Simulation summary

formula & space group & system & method & remark & result & lab value \\
\hline
HgCd$_4$S$_2$Se$_3$ & No. 160 & - & PET-OMat-S (machine-learned potential) & - & bulk modulus 47 GPa & - \\
TiRhAl$_2$ & No. 139 & pressurized to 4.5 GPa & r2SCAN & without LO-TO splitting & top optical phonon 375 cm⁻¹ & - \\
famatinite Cu$_3$SbS$_4$ & No. 121 & +2.4% biaxial strain in (100), no Poisson relaxation & PBEsol & without LO-TO splitting & top optical phonon 283 cm⁻¹ & Cu3SbS4 (I-42m): highest zone-centre phonon 340 cm⁻¹ (nanostructure, micro-Raman) \\
CaB$_2$HfO$_6$ & No. 167 & -1.2% equibiaxial strain in (0001) & r2SCAN & - & strain normal to the (0001) plane 1.208 % & - \\
Sc$_8$S$_5$O$_7$ & No. 5 & - & r2SCAN & - & volume 16 Å³ per atom & - \\
GaAl3BP5 & R3m & -1% biaxial strain in the (0001) plane & r2SCAN & - & lowest optical phonon at the zone centre (negative if imaginary) 70.22 cm⁻¹ & - \\
LiCa2PO & P4/mmm & - & MACE-MPA-0 (machine-learned potential) & - & volume 18 Å³ per atom & - \\
CaLaZnNbO$_6$ & No. 1 & - & SevenNet-0 (machine-learned potential) & - & shear modulus (Hill average) 43.43 GPa; Young's modulus (Hill average) 117.4 GPa; Poisson's ratio (Hill average) 0.351; longitudinal speed of sound in a polycrystal 5.830 km/s; transverse speed of sound in a polycrystal 2.791 km/s; elastic Debye temperature 398.4 K & - \\
VGe$_2$ (vanadium digermanide) & No. 180 & at the lattice parameters of TiGe$_2$ & HSE06 & doubtful & lowest optical phonon at the zone centre (negative if imaginary) 111.2 cm⁻¹ & - \\
HfZn$_3$ & No. 194 & - & MACE-MPA-0 (machine-learned potential) & - & energy of formation -0.2 eV per atom & - \\
Au$_2$CuIn & No. 139 & - & PBEsol & - & elastic constant C13 137.1 GPa; elastic constant C33 152.2 GPa; elastic constant C44 40.45 GPa; Drude plasma energy (mean over directions) 8.874 eV; Drude plasma energy (in the basal plane) 8.714 eV; Drude plasma energy (along c) 9.186 eV & - \\
MoCo$_2$ & No. 71 & +2% equibiaxial strain in (001) & PET-OMat-S (machine-learned potential) & without LO-TO splitting & top optical phonon 221 cm⁻¹ & - \\